DFT results

According to revPBE, NbRe<sub>2</sub> [P-3m1, no. 164] (remark: without LO-TO splitting) has a highest phonon wavenumber at q = 0 (without LO–TO splitting) of 215 cm-1.

At the PBE level, SnPbSi6 [P-42m] (on the lattice of SnGeSi6) (remark: without LO-TO splitting) shows a highest phonon wavenumber at q = 0 (without LO–TO splitting) of 485 cm-1.

In experiments on LiCl (Fm-3m), the highest zone-centre phonon is 201 cm⁻¹ (film, far-infrared transmission). At the PBEsol level, rock-salt LiCl [Fm-3m] (remark: without LO-TO splitting) shows a highest phonon wavenumber at q = 0 (without LO–TO splitting) of 209 cm-1.

At the SevenNet-l3i5 (machine-learned potential) level, PbSnGe<sub>2</sub> [R3m, no. 160] (remark: without LO-TO splitting) shows a highest phonon wavenumber at q = 0 (without LO–TO splitting) of 206 cm-1.

According to PBE, a nanosheet of SnSSe (remark: without LO-TO splitting) has a highest phonon wavenumber at q = 0 (without LO–TO splitting) of 315 cm-1.

Measurements on Ge3N4 (Fd-3m) find a highest zone-centre phonon of 856 cm⁻¹ (powder, Raman spectroscopy). According to PBE, cubic spinel germanium(IV) nitride (remark: without LO-TO splitting) has a highest phonon wavenumber at q = 0 (without LO–TO splitting) of 797 cm-1.

At the GFN1-xTB (tight binding) level, AlB<sub>3</sub>N<sub>3</sub>P [Pmm2, no. 25] (remark: without LO-TO splitting) shows a highest phonon wavenumber at q = 0 (without LO–TO splitting) of 1195 cm-1.

At the MACE-MPA-0+D3(BJ) (machine-learned potential) level, trigonal In4TeSeS2 [P3m1, trigonal] (remark: without LO-TO splitting) shows a highest phonon wavenumber at q = 0 (without LO–TO splitting) of 263 cm-1.

At the PBEsol level, L12 VPd<sub>3</sub> (remark: without LO-TO splitting) shows a highest phonon wavenumber at q = 0 (without LO–TO splitting) of 221 cm-1.

According to PBE+D3(BJ), CuAlF<sub>4</sub> [Cmmm, no. 65] (pressure: 2 GPa) (remark: without LO-TO splitting) has a highest phonon wavenumber at q = 0 (without LO–TO splitting) of 658 cm-1.

According to SevenNet-0 (machine-learned potential), hexagonal sodium phosphide [P6<sub>3</sub>/mmc, no. 194] (remark: without LO-TO splitting) has a highest phonon wavenumber at q = 0 (without LO–TO splitting) of 230 cm-1.

At the LDA level, InGaN2 [P3m1] (+2.4% shear strain between [0001] and [1-100]) (remark: without LO-TO splitting) shows a highest phonon wavenumber at q = 0 (without LO–TO splitting) of 668 cm-1.

According to PBE, CaSeO4 [I41/a] (on the lattice of CaMoO4) (remark: without LO-TO splitting) has a highest phonon wavenumber at q = 0 (without LO–TO splitting) of 788 cm-1.

According to GFN1-xTB (tight binding), W<sub>2</sub>S<sub>3</sub>Se [Pmm2, no. 25] (+1% strain applied along the [001] axis) (remark: without LO-TO splitting) has a highest phonon wavenumber at q = 0 (without LO–TO splitting) of 441 cm-1.

According to PET-OMat-S+D3(BJ) (machine-learned potential), zinc silicon nitride [R3m, no. 160] (remark: without LO-TO splitting) has a highest phonon wavenumber at q = 0 (without LO–TO splitting) of 1010 cm-1.

According to MACE-MPA-0 (machine-learned potential), La<sub>2</sub>AlRuS<sub>6</sub> [P4/mmm, no. 123] (remark: without LO-TO splitting) has a highest phonon wavenumber at q = 0 (without LO–TO splitting) of 380 cm-1.

According to PBEsol, Si<sub>3</sub>As<sub>4</sub> [P31c, no. 159] (-3.6% (0001) biaxial strain) (remark: without LO-TO splitting) has a highest phonon wavenumber at q = 0 (without LO–TO splitting) of 427 cm-1.

At the PET-MAD-S 1.6 (machine-learned potential) level, Hf2TaCN2 [Pm] (remark: without LO-TO splitting) shows a highest phonon wavenumber at q = 0 (without LO–TO splitting) of 644 cm-1.

At the LDA level, Cd2Sn2SSe3 [R3m] (remark: without LO-TO splitting) shows a highest phonon wavenumber at q = 0 (without LO–TO splitting) of 207 cm-1.

At the PBEsol level, cubic perovskite CaMoO3 [Pm-3m] (at 12 GPa) (remark: without LO-TO splitting) shows a highest phonon wavenumber at q = 0 (without LO–TO splitting) of 797 cm-1.

According to SevenNet-0 (machine-learned potential), SrMg<sub>2</sub>CO [P3m1, no. 156] (-2.4% (10-10) biaxial strain) (remark: without LO-TO splitting) has a highest phonon wavenumber at q = 0 (without LO–TO splitting) of 556 cm-1.

According to MACE-MPA-0 (machine-learned potential), Sr<sub>4</sub>Sb<sub>2</sub>O [I4/mmm, no. 139] (cell parameters taken from Sr<sub>4</sub>As<sub>2</sub>O) (remark: without LO-TO splitting) has a highest phonon wavenumber at q = 0 (without LO–TO splitting) of 308 cm-1.

Experiment gives NbS2 (3-layer polytype, R3m) at ambient pressure a highest zone-centre phonon of 450 cm⁻¹ (Raman spectroscopy). According to rev-vdW-DF2, 2H-niobium disulphide [P6<sub>3</sub>/mmc, no. 194] (pressure: 6 GPa) (remark: without LO-TO splitting) has a highest phonon wavenumber at q = 0 (without LO–TO splitting) of 412 cm-1.

At the PET-MAD-S 1.6 (machine-learned potential) level, Al<sub>2</sub>NP [P3m1, no. 156] (remark: without LO-TO splitting) shows a highest phonon wavenumber at q = 0 (without LO–TO splitting) of 670 cm-1.

Experiment gives unstrained CuInSe2 (I-42d) a highest zone-centre phonon of 212 cm⁻¹ (unpolarised far-infrared reflectivity). At the PBE level, chalcopyrite copper indium diselenide (-3% axial strain along [001] at fixed cross-section) (remark: without LO-TO splitting) shows a highest phonon wavenumber at q = 0 (without LO–TO splitting) of 206 cm-1.

According to PET-OMat-S (machine-learned potential), Ti<sub>3</sub>HfCN<sub>3</sub> [Amm2, no. 38] (remark: without LO-TO splitting) has a highest phonon wavenumber at q = 0 (without LO–TO splitting) of 699 cm-1.

At the SevenNet-0 (machine-learned potential) level, SrPbSn2O6 [P4/mmm] (remark: without LO-TO splitting) shows a highest phonon wavenumber at q = 0 (without LO–TO splitting) of 696 cm-1.

According to r2SCAN+D3(BJ)-ATM, calcium chloride [R-3m, no. 166] (remark: without LO-TO splitting) has a highest phonon wavenumber at q = 0 (without LO–TO splitting) of 237 cm-1.

At the PBE level, lithium arsenide [P6/mmm, no. 191] (remark: without LO-TO splitting) shows a highest phonon wavenumber at q = 0 (without LO–TO splitting) of 487 cm-1.

Experiment gives unstrained InTaO4 (P2/c) a highest zone-centre phonon of 829 cm⁻¹ (powder, Raman scattering). According to PBE, indium tantalate [Cmmm, no. 65] (-1% (100) biaxial strain) (remark: without LO-TO splitting) has a highest phonon wavenumber at q = 0 (without LO–TO splitting) of 781 cm-1.

At the PET-OMat-S (machine-learned potential) level, TlLuTe<sub>2</sub> [R-3m, no. 166] (cell parameters taken from TlSbTe<sub>2</sub>) (remark: without LO-TO splitting) shows a highest phonon wavenumber at q = 0 (without LO–TO splitting) of 126 cm-1.

According to r2SCAN+D3(BJ), Zr<sub>2</sub>As<sub>3</sub>PS<sub>12</sub> [Pm, no. 6] (sheared by +2.25% between the [001] and [010] axes) (remark: without LO-TO splitting) has a highest phonon wavenumber at q = 0 (without LO–TO splitting) of 631 cm-1.